DFT results

r2SCAN predicts that tetragonal intermetallic HfNbMn2 (space group P4/mmm) has a mean Bader atomic volume of hafnium of 16.1 Å3, a mean Bader atomic volume of niobium of 19.3 Å3 and a mean Bader atomic volume of manganese of 16.4 Å3.
r2SCAN+rVV10 predicts that monoclinic YCI (space group C2/m) has a modulus of rigidity of 16.6 GPa, a Young's modulus of 42.4 GPa, a Poisson ratio of 0.28, a mass density of 5.14 g/cm^3, a bulk modulus of elasticity of 29.0 GPa and an elastic anisotropy (universal index) of 2.1. In the lab, it shows a bulk modulus of 37 GPa (layered monoclinic C2/m, 300 K, neutron powder diffraction under pressure).
r2SCAN gives Ca2Au3Zn2 (space group C2/m) a DOS at the Fermi level of 0.49 per eV per atom.
r2SCAN shifted to the HSE06 gap gives trigonal KAsSeO6 (space group P312) a refractive index at 589 nm (E ⊥ c) of 1.81 and a refractive index n_c at 589 nm of 1.72.
r2SCAN gives tetragonal intermetallic PdAg8 (space group I4/mmm) a palladium 4d occupation number per atom of 9.6, a centroid of the occupied Pd 4d PDOS (E_F = 0) of -2.16 eV, a silver 4d occupation number per atom of 9.9 and a centroid of the occupied Ag 4d PDOS (E_F = 0) of -4.67 eV.
r2SCAN predicts that orthorhombic intermetallic Ta2Nb5Ru (space group Pbam) has a resistivity–mean free path product along the worst axis of 11.3 ×10⁻¹⁶ Ω m².
r2SCAN predicts that monoclinic lutetium niobium oxide LuNbO4 (space group C2/m) has an electric field gradient V_zz at Lu of 4.24 ×10²¹ V/m², a Lu quadrupolar asymmetry parameter η_Q of 0.61, a magnitude of e²qQ/h at the Lu site of 358 MHz, a highest Lu NQR frequency of 73.7 MHz, an electric field gradient V_zz at Nb of -3.31 ×10²¹ V/m² and a Nb quadrupolar asymmetry parameter η_Q of 0.21.
r2SCAN gives hexagonal intermetallic Sr2PdAl3 (space group P6_3/mmc) an ε″ (interband, 0.5 eV) of 64, an ε″ (interband, 0.75 eV) of 33, an ε″ (interband, 1 eV) of 23, an ε″ (interband, 1.25 eV) of 22, an ε″ (interband, 1.5 eV) of 22 and an ε″ (interband, 2 eV) of 15.
r2SCAN+rVV10 predicts that monoclinic BaTeSe3 (space group P2_1/m) has an electron effective mass at 3° from the a axis of 0.21 m₀, a conduction-band effective mass along b of 0.38 m₀ and an electron m* at 3° relative to the a–b plane normal of 1.1 m₀.
r2SCAN predicts that orthorhombic intermetallic Mg2InSn2 (space group Cmmm) has a tin 5p occupation number per atom of 3.2 and a centroid of the occupied Sn 5p PDOS (E_F = 0) of -2.83 eV.
r2SCAN+rVV10 shifted to the HSE06 gap gives monoclinic C11H15N5O3S (space group P2_1) a direct absorption onset at α = 1 μm⁻¹ of 4.17 eV, a calculated energy difference ΔE (absorption onset minus band gap) of 0.03 eV, a direct absorption onset at α = 10 μm⁻¹ of 4.19 eV, a linear absorption coefficient (direct transitions, 589 nm) of 0.00 per μm and an ideal solar cell efficiency η (thickness L = 0.5 μm, direct absorption) of 0.0 %.
r2SCAN+U gives Sr3CoTa2O9 (space group P-3m1) a largest magnetic moment from the spin density integrated over an atomic sphere of 2.62 Bohr magnetons.